Computed values

monoclinic Ba-Ga-Pb compound Ba3Ga4Pb2 (#12) was studied in SevenNet-l3i5 (machine-learned potential), where its isotropic shear modulus μ (Hill approximation) equals 11.91 GPa, its E_Hill equals 31.62 GPa, its Poisson's ratio (Voigt–Reuss–Hill average) equals 0.327, its polycrystalline longitudinal sound velocity equals 2.734 km s⁻¹, its v_t (polycrystal) equals 1.386 km s⁻¹ and its Debye temperature Θ_D from the average sound velocity equals 144.4 K.
monoclinic PbTiGe2O7 (#5) was studied in BEEF-vdW, where its theoretical bandgap energy equals 2.39 eV.
monoclinic copper aluminum oxide CuAlO2 (#5) was studied in MACE-MPA-0 (machine-learned potential) (remark: doubtful; without LO-TO splitting), where its ω_max(Γ) equals 750 cm⁻¹. Experiment gives CuAlO2 (rhombohedral delafossite, R-3m) a highest zone-centre phonon of 767.2 cm⁻¹ (Raman spectroscopy).
Within DFT-PBEsol, CoGa2SSe3 (P1) (remark: not the ground state) is found to have a cell volume per atom of 22.3 Å³ per atom.
Within MS-B86bl, hexagonal rubidium barium arsenide RbBaAs (#189) is found to have a theoretical lowest direct band-gap energy E_dir of 0.636 eV.
Within MACE-MPA-0 (machine-learned potential), LaTlS2 (Imma) is found to have an isotropic shear modulus μ (Hill approximation) of 18.37 GPa, an E_Hill of 48.42 GPa, a highest Gamma-point phonon wavenumber of the calculated cell of 254.3 cm⁻¹, an energy per atom referenced to the R-3m atomic arrangement of 120.7 meV per atom, a Poisson's ratio (Voigt–Reuss–Hill average) of 0.318 and a polycrystalline longitudinal sound velocity of 3.394 km s⁻¹.
orthorhombic W-Ir compound WIr (#65) (+4.5% shear strain between [001] and [100]) was studied in AM05, where its density of states within about 0.2 eV of the Fermi energy equals 0.733 states/eV per atom and its mean magnitude of the group velocity on the Fermi surface equals 4.022 10⁵ m/s.
triclinic C6H5BrN2 (#2) was studied in rVV10, where its cell volume per atom equals 12.1 Å³ per atom.
NbPtCu4 (F-43m) was studied in PET-MAD-S 1.6 (machine-learned potential), where its incompressibility equals 199 GPa.
Within DFT-PBEsol, monoclinic La-Au-Cu compound La2Au2Cu (#12) (remark: without LO-TO splitting) is found to have an ω_max(Γ) of 183 cm⁻¹.
Within r2SCAN+SOC, trigonal lithium chromium telluride LiCrTe2 (#164) (spins up-up-down) is found to have a magnetic moment of 0.25 μ_B/atom.
orthorhombic copper cadmium mercury iodide Cu4CdHgI8 (#38) was studied in ωB97X, where its theoretical bandgap energy equals 6.43 eV.
tetragonal Lu-Li-Sn compound LuLiSn2 (#129) was studied in WC, where its ΔE_f equals -0.46 eV/atom.
Within SCAN, trigonal HgInTeI (#156) (remark: doubtful: it includes the strain energy of another functional's geometry) is found to have a ΔE_f of -0.43 eV/atom.
Within DFT-HSE06, Ti3MoC4 (I4/mmm) is found to have a theoretical bandgap energy of 0.00 eV.
Mn2AlAu (P4/mmm) was studied in PET-OMat-S (machine-learned potential) (remark: without LO-TO splitting), where its ω_max(Γ) equals 280 cm⁻¹.